Simulation summary

crystal & symmetry & system & method & remark & result & experimental value \\
\hline
Zr$_5$HfN$_6$ & No. 8 & - & DFT (PBEsol) & - & a-axis lattice constant 12.16 Å; lattice parameter b 3.157 Å; c-axis lattice parameter 7.711 Å; density ρ 8.483 g/cc; nearest-neighbor distance averaged over all atoms 2.263 Å; β (conventional cell) 108.1 deg & - \\
HfMoO5 & I4mm & - & DFT (PBEsol) & - & formation enthalpy -2.4 eV atom⁻¹ & - \\
Rb4SnPtBr12 & P-3m1 & - & SevenNet-0 (machine-learned potential) & - & single-crystal elastic constant C44 1.10 GPa; ν$_H$ 0.367 & - \\
B1 YN & - & - & DFT (PBE) & - & ν$_H$ 0.195; longitudinal sound velocity v$_l$ (polycrystalline) 7.428 km/s; speed of sound (shear waves, polycrystal) 4.574 km/s; Θ$_D$ (elastic) 612.0 K & - \\
ZrHfSi$_2$O$_8$ & No. 119 & (001) biaxial strain, ε = -1.5% & PBE0@PBE & - & calculated minimum direct energy gap 8.408 eV & - \\
CdMgS$_2$ & No. 166 & - & LAK & - & mean atomic volume 20 Å^3/atom & - \\
GeInSb$_3$Te$_7$ & No. 156 & - & DFT-LDA & - & formation enthalpy -0.1 eV atom⁻¹ & - \\
PtAgCuAl & Pmmm & +3.6% uniaxial strain along [001] & DFT (PBE) & - & a-axis lattice constant 3.544 Å; lattice parameter b 3.910 Å; c-axis lattice parameter 4.329 Å; density ρ 10.89 g/cc; nearest-neighbor distance averaged over all atoms 2.638 Å; smallest first-neighbour distance of copper 2.638 Å & - \\
HfGe2NbO8 & C222 & -1.2% uniaxial strain along [010] & PET-OMat-S (machine-learned potential) & - & E$_{strained}$ − E$_{unstrained}$ 0.847 meV atom⁻¹; axial stress under uniaxial loading (tensile positive) -1.790 GPa & - \\
AlIn$_3$O$_6$ & No. 8 & under an applied pressure of 4 GPa & DFT (PBE) & - & a-axis lattice constant 12.96 Å; lattice parameter b 3.289 Å; c-axis lattice parameter 6.057 Å; density ρ 6.053 g/cc; nearest-neighbor distance averaged over all atoms 1.967 Å; In-site bond distance averaged over the first neighbor shell 2.164 Å & - \\
SnSiO$_4$ & No. 3 & (001) biaxial strain, ε = +2% & PET-MAD-S 1.6+D3(BJ) (machine-learned potential) & - & mean atomic volume 15 Å^3/atom & - \\
Bi2O2Se & I4/mmm & at 4.5 GPa & DFT-LDA & - & hole eff. mass (directional harmonic avg.) 0.472 m_0 & Bi2O2Se (I4/mmm) at ambient pressure: hole mass = 0.3 m_e (single crystal, transverse, ARPES) \\
14H-SiC & P3m1 & -1.5% biaxial strain in the (10-10) plane & DFT (PBE) & - & mean atomic volume 10 Å^3/atom & unstrained SiC (P3m1): volume = 10.35 Å³/atom (diffraction) \\
Pt3SSe5 & P3m1 & +3% biaxial strain in the (0001) plane, other dimensions held & rev-vdW-DF2 & - & density of states within about 0.2 eV of the Fermi energy 0.226 states/eV per atom; E$_{strained}$ − E$_{unstrained}$ 25.11 meV atom⁻¹; mean in-plane stress σ$_∥$ (positive = tensile) 6.289 GPa & - \\
Al$_4$LuCaGe$_4$ & No. 10 & - & SevenNet-0 (machine-learned potential) & without LO-TO splitting & highest phonon wavenumber at q = 0 (without LO–TO splitting) 274 1/cm & - \\
Ga$_4$CoTh & No. 63 & - & r2SCAN meta-GGA & - & maximum distance from Ga to its first-shell neighbors 3.278 Å & - \\